cubic Fe$_{3}$V (space group #221) by SevenNet-0 (machine-learned potential) => enthalpy of formation -0.13 eV/atom
tetragonal CuHfNbTi (space group #99) by WC => enthalpy of formation -0.03 eV/atom
trigonal PtS$_{6}$SnZr (space group #156) by rev-vdW-DF2 => enthalpy of formation -0.90 eV/atom
tetragonal zinc tin diphosphide (space group #115) by LAK => enthalpy of formation -0.31 eV/atom [experiment: ZnSnP2 (I-42d): formation enthalpy -86.6 kJ/mol, or -0.224 eV/atom]
Ag2Ga2SSe3 (space group C2) by r²SCAN => enthalpy of formation -0.57 eV/atom
In2Ga3As3Sb2 (space group R3m) by GGA-PBEsol => enthalpy of formation -0.15 eV/atom
CrB-type AlHf by r2SCAN-L (remark: doubtful: it includes the strain energy of another functional's geometry) => enthalpy of formation -0.44 eV/atom [experiment: formation enthalpy -79.79 kJ/mol (direct synthesis calorimetry)]
tetragonal ordered K$_{0.5}$Na$_{0.5}$AlSi (space group #99) by LDA => enthalpy of formation -0.12 eV/atom
monoclinic Mg$_{2}$Pt (space group #15) by PET-OMAD-S (machine-learned potential) => enthalpy of formation -0.58 eV/atom [experiment: Mg2Pt (I4/mcm): formation enthalpy -196 kJ/mol (at 298 K, by solution calorimetry)]
ZrTi2Cu (space group P4/mmm) by r2SCAN+rVV10 => enthalpy of formation -0.01 eV/atom
Ti2WRu (space group Fm-3m) by HSE06 => enthalpy of formation -0.30 eV/atom
orthorhombic ordered Hg$_{0.25}$Zn$_{0.75}$Se$_{0.25}$Te$_{0.75}$ (space group #25) by optB88-vdW (remark: doubtful: it includes the strain energy of another functional's geometry) => enthalpy of formation -0.39 eV/atom
tetragonal Hf$_{3}$RuZn$_{2}$ (space group #123) by PET-OMAD-S (machine-learned potential) => enthalpy of formation -0.38 eV/atom
tetragonal Au$_{2}$InY$_{3}$ (space group #123) by WC => enthalpy of formation -0.76 eV/atom
cubic CoFe$_{2}$Sn (space group #216) by r²SCAN => enthalpy of formation 0.06 eV/atom
hexagonal Sc$_{3}$Si (space group #194) by r2SCAN+rVV10 => enthalpy of formation -0.43 eV/atom
hexagonal magnesium diboride by BLYP => enthalpy of formation -0.22 eV/atom [experiment: formation enthalpy -51.5 kJ/mol (calorimetry)]
rhombohedral vanadium diboride (space group #166) by vdW-DF-cx (remark: doubtful: it includes the strain energy of another functional's geometry) => enthalpy of formation -0.67 eV/atom [experiment: VB2 (hexagonal, P6/mmm): formation enthalpy -203.8 kJ/mol, or -0.7041 eV/atom (298 K)]
tetragonal Pd$_{3}$TaTi$_{4}$ (space group #123) by GGA-PBEsol => enthalpy of formation -0.41 eV/atom
NbRuPdCu (space group Pmmm) by HSE06 => enthalpy of formation -0.29 eV/atom
Cu2Ag2In (space group Cm) by PET-OMAD-S (machine-learned potential) (remark: doubtful: it relaxed to a cell whose proportions differ from the given one's by over 8%) => enthalpy of formation 0.04 eV/atom
Nb2CuCS2 (space group P3m1) by PET-OMAD-S (machine-learned potential) => enthalpy of formation -0.80 eV/atom
tetragonal CrNb$_{2}$Ti (space group #123) by HSE06 => enthalpy of formation 0.30 eV/atom
Li2TiCl6 (space group R-3) by rev-vdW-DF2 => enthalpy of formation -1.89 eV/atom